Calculated properties

formula & space group & system & measured & method & result \\
\hline
(100) monoclinic Mg$_5$ZnO$_6$ surface & #12 & 19.0 Å slab & - & PBEsol & electron affinity 1.82 eV \\
hexagonal ScTlS$_2$ & #194 & - & band gap 1.51 eV (optical) & r2SCAN & computed band gap 1.21 eV \\
tetragonal WReO$_6$ & #123 & neutral V$_\text{O}$ (next to 1 Re and 1 W), periodic cell with 32 atoms & - & PBE+rVV10L & density of states within about 0.4 eV of the Fermi level 0.256 states/eV per atom \\
orthorhombic NbWS$_4$ & #51 & two-dimensional structure, number of layers: 1 & - & r2SCAN+D3(BJ) & work function 6.05 eV \\